Simulation summary

PtNi5 in Pmmm, no. 47 | PBEsol | near-Fermi-level density of states (DOS, window half-width ≈ 0.2 eV) 1.663 states/eV per atom | spin polarization near the Fermi level -76.10 % | largest single-site spin moment (m_max) 0.742 μ_B
MgSiN2 in P3m1, no. 156 | PBE+D3(BJ) | mean atomic volume 10.8 Å^3/atom
MnTiO2Br2 in Pmm2, no. 25, -1% uniaxial deformation along [100] | rev-vdW-DF2 | largest single-site spin moment (m_max) 4.298 μ_B | strain energy 0.767 meV/atom | applied uniaxial stress (σ > 0 for tension) -1.246 GPa
In2Ga3AlSb6 in P3m1, +0.5% biaxial strain in the (0001) plane | r2SCAN (remark: doubtful) | c-axis lattice parameter 21.89 Å
K5AgTe3 in P-62m, no. 189 | LDA | mean atomic volume 38.3 Å^3/atom
TaIrAl2 in I-4m2 | vdW-DF-C09 | total DOS at the Fermi energy 0.558 states/eV per atom | Fermi-surface average of v_F 3.496 10⁵ m/s
Ba2AuAlCl8 in P4mm, no. 99 | PBE+D3(BJ) | density ρ 4.031 g cm⁻³ | mean nearest-neighbour (NN) spacing 2.650 Å | a-axis length 4.862 Å | c-axis lattice parameter 13.63 Å | average Al-site bond length (5 nearest neighbors) 2.402 Å
SrHg4S5 in R-3m, no. 166 | LDA | near-Fermi-level density of states (DOS, window half-width ≈ 0.2 eV) 0.328 states/eV per atom
B2NP in Cmm2, no. 35 | PBE+D3(BJ) | mean atomic volume 12.6 Å^3/atom
MoSSe in P-6m2, no. 187, +1% uniaxial deformation along [0001] | GFN1-xTB (tight binding) (remark: doubtful: it relaxed to a cell whose proportions differ from the given one's by over 8%) | calculated bandgap 0.53 eV [lab value: MoSSe (Janus 1H monolayer, P3m1): optical gap 1.75 eV (monolayer, 77 K, photoluminescence)]
Co2Pd in P-3m1, no. 164, +1.5% biaxial strain parallel to (0001), zero out-of-plane strain | LDA | near-Fermi-level density of states (DOS, window half-width ≈ 0.2 eV) 0.915 states/eV per atom | Fermi-surface average of v_F 3.606 10⁵ m/s | spin polarization near the Fermi level -58.98 % | largest single-site spin moment (m_max) 1.702 μ_B | strain energy 9.212 meV/atom | mean in-plane stress σ_∥ (positive = tensile) 8.049 GPa
ordered In0.5Ga0.5 in Aem2, no. 39, -1.2% uniaxial deformation along [001] | r2SCAN | a-axis length 9.777 Å | unit-cell edge length b 4.928 Å | c-axis lattice parameter 7.946 Å | density ρ 6.404 g cm⁻³ | mean nearest-neighbour (NN) spacing 2.678 Å | minimum first-shell distance around In 2.805 Å
Li5PS4Cl2 in Amm2, -1% biaxial strain in the (001) plane | GLLB-SC | calculated E_g^dir 4.770 eV
rutile GeO2 in P42/mnm, +0.8% uniaxial strain along [100] | PBE | c-axis lattice parameter 2.902 Å | density ρ 5.913 g cm⁻³ | mean nearest-neighbour (NN) spacing 1.900 Å | minimum first-shell distance around Ge 1.900 Å | distance from Ge to its farthest first-shell neighbor 1.956 Å | ⟨ε_⊥⟩ -0.231 % [lab value: unstrained GeO2 (rutile, P42/mnm): a = 4.39, c = 2.86 Å; unstrained GeO2 (tetragonal, P42/mnm): density 6.239 g/cm³ (298 K)]
rock-salt RbI in Fm-3m, no. 225 | HSE06+D4 | calculated bandgap 4.75 eV [lab value: band gap 6.37 eV]
vacancy-ordered double perovskite Cs2SnCl6 in Fm-3m | HSE03 | calculated E_g^dir 3.711 eV [lab value: band gap 3.9 eV (vacancy-ordered double perovskite)]